Simulation summary

We ran GGA-PBEsol on intermetallic Sc$_4$Ag$_2$MgAl (R$\bar{3}$m) and found that its volume is 20.1 Å³/atom.
We ran PET-OMat-S (machine-learned potential) on La$_2$MgSiO$_6$ (R$\bar{3}$) ((0001) plane strained biaxially by -3.6%) and found that its volume is 10.8 Å³/atom.
When the copper cadmium tin telluride Cu$_2$CdSnTe$_4$ (I$\bar{4}$2m) ((110) plane strained biaxially by +2.4%) is calculated with r²SCAN, the volume is 31.2 Å³/atom.
In the lab, ZrIr (Pm-3m) shows a volume of 18.26 Å³/atom (diffraction). We ran mBEEF on intermetallic ZrIr (P4/mmm) and found that its volume is 17.3 Å³/atom.
When Rb2I3BrF2 (I4mm) is calculated with GGA-PBEsol, the volume is 33.5 Å³/atom.
We ran r²SCAN on the nickel gold carbide Ni$_3$AuC (Pm$\bar{3}$m) and found that its volume is 11.1 Å³/atom.
We ran r²SCAN on the strontium silver telluride SrAg$_2$Te$_2$ (C2/c) and found that its volume is 31.3 Å³/atom.
When La2Ir3RhGe4 (P-4m2) (at 20 GPa) is calculated with r²SCAN, the volume is 16.9 Å³/atom.
When Zn$_2$CdSeTe$_2$ (P3m1) (ε_[11$\bar{2}$0] = +0.75%, uniaxial) is calculated with HSE, the volume is 29.1 Å³/atom.
When Ti$_4$CuAgPtNi (Pmm2) is calculated with EAM (force field) (remark: doubtful: it relaxed to a cell whose proportions differ from the given one's by over 8%), the volume is 15.7 Å³/atom.
When the magnesium zirconium chromium nitride Mg$_2$ZrCrN$_4$ (P2/m) is calculated with PET-OMat-S (machine-learned potential), the volume is 10.4 Å³/atom.
We ran rVV10 on CH4N2Se (P21212) (at 3 GPa) and found that its volume is 10.1 Å³/atom.
When the palladium silicide Pd$_3$Si (Pm$\bar{3}$m) is calculated with HSE, the volume is 14.1 Å³/atom.
Measurements on unstrained CsVCl3 (P63/mmc) find a volume of 27.28 Å³/atom (diffraction). When the cesium vanadium chloride CsVCl$_3$ (P6$_3$/mmc) ((0001) plane strained biaxially by +1%) is calculated with N12 (remark: doubtful: the run may have ended in a false, metastable or unconverged electronic or spin state), the volume is 27.3 Å³/atom.
We ran PET-MAD-S 1.6 (machine-learned potential) on the tungsten silicide WSi (P2$_1$3) (ε_[111] = +3%, uniaxial) and found that its volume is 14.4 Å³/atom.
Experimentally, unstrained Li2AuSb (F-43m) has a volume of 16.71 Å³/atom (diffraction). When Li2AuSb (F-43m) (-0.75% uniaxial strain along [110]) is calculated with LDA, the volume is 16.9 Å³/atom.
Experimentally, C22H10Cl4N2 (P-1) at ambient pressure has a volume of 12.57 Å³/atom (174 K, diffraction). We ran rVV10 on C22H10Cl4N2 (P-1) (at 3 GPa) and found that its volume is 10.5 Å³/atom.
When the cesium silver gold selenide CsAgAu$_2$Se$_2$ (C2/m) ((001) plane strained biaxially by +0.8%) is calculated with GGA-PBEsol, the volume is 30.6 Å³/atom.
When V$_2$Ta$_2$Si$_4$As$_3$P (I4mm) is calculated with HSE, the volume is 14.7 Å³/atom.
When In$_5$SbAlN$_7$ (R3m) is calculated with GGA-PBEsol, the volume is 12.3 Å³/atom.
When Ag$_2$RaSiSe$_4$ (I222) is calculated with GGA-PBEsol, the volume is 26.2 Å³/atom.
When AlGaPAs (Pmm2) (under 3 GPa pressure) is calculated with GFN1-xTB (tight binding), the volume is 21.3 Å³/atom.
When intermetallic Au$_3$AgSn$_3$ (Cm) ((100) plane strained biaxially by +1%) is calculated with SevenNet-l3i5 (machine-learned potential), the volume is 23.1 Å³/atom.
When CdSiP$_2$ chalcopyrite (ε_[110] = -0.8%, uniaxial) is calculated with PET-OMat-S (machine-learned potential), the volume is 21.6 Å³/atom.
We ran LDA on TlSbF$_6$ (R$\bar{3}$m) (initialized in the C2/m phase) and found that its volume is 15.0 Å³/atom.
We ran PET-OMAD-S (machine-learned potential) on HfV2C2 (Imm2) and found that its volume is 11.5 Å³/atom.
When BaCa4P2Sb2Sr (No. 107) is calculated with PBEsol+D3(BJ), the volume is 33.3 Å³/atom.
When CsCN$_5$O$_2$ (Cc) is calculated with HSE, the volume is 17.8 Å³/atom.
When Pb2SnSiAs4 (I-42m) is calculated with PET-MAD-S 1.6 (machine-learned potential), the volume is 30.1 Å³/atom.
We ran rev-vdW-DF2 on AgS2O5 (C2/c) and found that its volume is 15.6 Å³/atom.
We ran MACE-MPA-0 (machine-learned potential) on the calcium ruthenium copper silicide CaRuCuSi$_2$ (C2) and found that its volume is 16.9 Å³/atom.
We ran r²SCAN on ScHfPd4Si2 (Amm2) and found that its volume is 15.8 Å³/atom.